Calculated properties

crystal; symmetry; system; functional; remark; result; experiment
Cu2MoBr6; R-3; -; HSEsol; -; maximum site-projected spin moment 1.720 μ_B; -
Cs3CuF6; P-1, #2; at 2 GPa; LDA+U; -; maximum site-projected spin moment 1.092 μ_B; -
nickel thiogallate; C2/m, #12; -4.5% [010] uniaxial strain; optB88-vdW+U; -; maximum site-projected spin moment 1.569 μ_B; -
AuMnO2; C2/m, #12; keeping the AgMnO2 lattice; HSE06; -; maximum site-projected spin moment 3.537 μ_B; -
CoCu2In2; P3m1, #156; at 4 GPa; LDA; doubtful; maximum site-projected spin moment 0.000 μ_B; -
Ba2MnTeO6; Fm-3m, #225; +1.5% biaxial strain parallel to (001), zero out-of-plane strain; r2SCAN+rVV10; not the ground state; maximum site-projected spin moment 4.385 μ_B; unstrained Ba2MnTeO6 (Fm-3m): ordered moment 4.34 μB (for Mn, 2.1 K, neutron powder diffraction)
Fr2MoAgCl6; Fm-3m, #225; keeping the Fr2MoAgBr6 lattice; WC; -; maximum site-projected spin moment 2.201 μ_B; -
α-oxygen; -; at 3 GPa; rVV10; -; maximum site-projected spin moment 0.644 μ_B; -
dirubidium manganese tetrachloride; I4/mmm, #139; -; r2SCAN+rVV10; -; maximum site-projected spin moment 4.531 μ_B; ordered moment 4.4 μB (tetragonal, for Mn, 4.2 K)
Ca2FeO3; P-3m1, #164; -; ωB97X; -; maximum site-projected spin moment 3.668 μ_B; -
Ca2MnO3; P-3m1, #164; -; PBEsol+SOC; -; "maximum site-projected spin moment 4.430 μ_B; maximum absolute local orbital moment 0.001 μ_B"; -
WVTe4; Amm2, #38; -; rVV10; -; maximum site-projected spin moment 1.019 μ_B; -
SrCoS2O8; C2/m, #12; -; MGGAC; -; maximum site-projected spin moment 2.797 μ_B; -
copper(I) chromite; Cmcm, #63; -3% [100] uniaxial strain; optPBE-vdW; -; "maximum site-projected spin moment 2.715 μ_B; strain energy 6.782 meV atom⁻¹; applied uniaxial stress (σ > 0 for tension) -6.275 GPa"; CuCrO2 (R-3m): ordered moment 2.8 μB (for Cr, give or take 0.2, the largest moment of an elliptical helix, at 5 K, by neutron diffraction, on a single crystal)
caesium hexafluoroosmate(V); R-3m, #166; +3.6% [1-100]/[11-20] shear strain; r2SCAN+D3(BJ); -; "maximum site-projected spin moment 1.669 μ_B; strain energy 0.836 meV atom⁻¹; shearing stress (τ) 0.413 GPa"; -
copper(II) metasilicate; Pmma, #51; +1% biaxial strain parallel to (001), zero out-of-plane strain; r2SCAN+D3(BJ); not the ground state; "maximum site-projected spin moment 0.723 μ_B; strain energy 1.622 meV atom⁻¹; mean in-plane stress σ_∥ (positive = tensile) 2.261 GPa"; -
PtNi3O6; R3, #146; biaxially strained by +1% in the (0001) plane; AM05; -; maximum site-projected spin moment 1.245 μ_B; -
Fr2MoOI5; I4mm, #107; -4.5% [110] uniaxial strain; PBEsol; not the ground state; "maximum site-projected spin moment 0.413 μ_B; strain energy 2.420 meV atom⁻¹; applied uniaxial stress (σ > 0 for tension) -0.403 GPa"; -
BeMn3O6; R3, #146; -; HSE06; -; maximum site-projected spin moment 4.351 μ_B; -
CoMnO3; R3; on the lattice of CoNbO3; SOGGA; -; maximum site-projected spin moment 2.959 μ_B; -
PrOF; P4/nmm, #129; -; r²SCAN; -; maximum site-projected spin moment 1.910 μ_B; -
stannite-type CuMn2InSe4; I-42m; -2.25% biaxial strain in the (001) plane; LDA; -; maximum site-projected spin moment 4.527 μ_B; -
nickel tungsten oxide; P2/c, #13; biaxially strained by +0.75% in the (010) plane; r2SCAN+rVV10; not the ground state; "maximum site-projected spin moment 1.675 μ_B; strain energy 1.110 meV atom⁻¹; mean in-plane stress σ_∥ (positive = tensile) 2.233 GPa"; unstrained NiWO4 (P2/c): ordered moment 2.25 μB (single crystal, for Ni, single-crystal neutron diffraction)
Co2CrS4; P-42m; -; HSE06; doubtful; maximum site-projected spin moment 2.280 μ_B; -